Calculations on CsCrF4 [C2/c] with r2SCAN+U yield a cell volume per atom of 19 Å³ per atom. Measurements on CsCrF4 (P-62m) find a volume of 17.28 Å³/atom (293 K, diffraction). With DFT (r2SCAN), we obtain for CuCo3S4 [I-42m] a ΔEf of -0.5 eV per atom.